* Cu6InSn (P4/nmm), 2 + 2 superlattice: vdW-DF3-opt1 volume 14 Å³/atom
* K2ZnCdF6 (P4/mmm), 1 + 1 superlattice: SevenNet-0 (machine-learned potential) volume 16 Å³/atom
* Sr2Ag2Pd2ZnGe3 (P-4m2), 1 + 1 superlattice: DFT-PBEsol volume 20 Å³/atom
* beta-MoGe2 (I4/mmm): DFT (LDA) volume 15 Å³/atom [experiment: MoGe2 (Pnma): volume 15.65 Å³/atom (diffraction)]
* Ba2Pt2InSnGe4 (P4mm), 1 + 1 superlattice: PET-MAD-S 1.6 (machine-learned potential) volume 24 Å³/atom
* CsK2Au3As2 (R-3m): DFT-r2SCAN volume 29 Å³/atom
* ZrTiCl4Br4 (P-1), 2 + 2 superlattice: rev-vdW-DF2 volume 29 Å³/atom
* Zr2SnPt (C2/m), 2 + 2 superlattice: DFT-PBEsol volume 21 Å³/atom
* La2Pd2Ag (Cmmm): PET-OMat-S (machine-learned potential) volume 25 Å³/atom
* Ag6InSn (Cmme), 2 + 2 superlattice: DFT-r2SCAN volume 19 Å³/atom
* TiNbW2C3 (Cm), 1 + 1 superlattice: DFT-PBEsol volume 11 Å³/atom
* MgCu2SnTe4 (P-42m): DFT-r2SCAN volume 30 Å³/atom
* Al2SbAs (P-6m2), 1 + 1 superlattice: PET-OMAD-S (machine-learned potential) volume 20 Å³/atom
* CrFeIr2 (Pmm2): DFT-PBEsol volume 12 Å³/atom
* Ta3W3Au2 (R-3), 2 + 2 superlattice: DFT-HSE06 volume 17 Å³/atom
* HfZrCu2SnSiP2 (P-4m2), 2 + 2 superlattice: DFT-r2SCAN volume 16 Å³/atom
* NbAl (I4_1/amd): DFT-r2SCAN volume 17 Å³/atom
* LaScAl2O6 (P4/mmm), 2 + 2 superlattice: MACE-MPA-0 (machine-learned potential) volume 10 Å³/atom
* Fe2CoPt (P-6m2): DFT-PBEsol volume 12 Å³/atom
* TaNb2In (P2/c), 2 + 2 superlattice: DFT-r2SCAN volume 20 Å³/atom
* FeCoPt2Ni2 (P-6m2), 1 + 1 superlattice: MACE-MPA-0 (machine-learned potential) volume 13 Å³/atom
* Rb2CuAuC4 (P4/mmm), 3 + 3 superlattice: PET-MAD-S 1.6 (machine-learned potential) volume 26 Å³/atom
* CePt4 (I4/mmm): DFT-r2SCAN volume 18 Å³/atom
* tetragonal BaTiO3: PET-OMat-S (machine-learned potential) volume 14 Å³/atom [experiment: volume 12.81 Å³/atom (298 K, diffraction)]